Computed values

PBEsol predicts that SrRhIrGe2 (No. 119) (biaxially strained by +1% in the (110) plane) has a theoretical band gap of 0.00 eV. SCAN gives ordered In0.2Al0.8P0.8Sb0.2 (No. 160) (biaxially strained by +2% in the (0001) plane) a theoretical band gap of 0.74 eV. HSE12s gives AsSb (No. 225) a theoretical band gap of 0.00 eV. As measured, AsSb (R3m) has a band gap of 0 eV (metallic, no gap). PBEsol gives PbAs2O2F8 (No. 2) a theoretical band gap of 3.07 eV. GW (G0W0@r2SCAN) predicts that K2CuC2O6 (Fdd2) has a theoretical band gap of 4.63 eV. HSE06 gives ZrPt2Se4Te2 (No. 156) a theoretical band gap of 0.00 eV. HSE06 gives ordered Mg0.25Hg0.75S (No. 160) (biaxially strained by +1.6% in the (0001) plane) a theoretical band gap of 0.91 eV. HSEsol gives ordered Sn2HgS1.5Te1.5 (No. 6) (at 2 GPa) a theoretical band gap of 0.74 eV. r2SCAN+D3(BJ) gives TiZrPtS6 (No. 156) (at 2 GPa) a theoretical band gap of 0.17 eV. HSE06 gives In2TeSe (Fmmm) (-0.75% biaxial strain in the (010) plane) a theoretical band gap of 0.30 eV. HSEsol+SOC gives Cu2ZnGeS2Te2 (C2) (+2.4% biaxial strain in the (001) plane) a theoretical band gap of 0.88 eV. HSE12s predicts that Hf3C2Sb (No. 194) has a theoretical band gap of 0.00 eV. r2SCAN predicts that Y4CuAuZn2 (Pmm2) has a theoretical band gap of 0.00 eV. HSE06 gives Zn3P2O8 (No. 64) a theoretical band gap of 5.23 eV. HSE06 gives Cd2ZnS2Te (No. 156) a theoretical band gap of 0.54 eV. HSE06 predicts that MoCrSb4 (No. 8) has a theoretical band gap of 0.00 eV.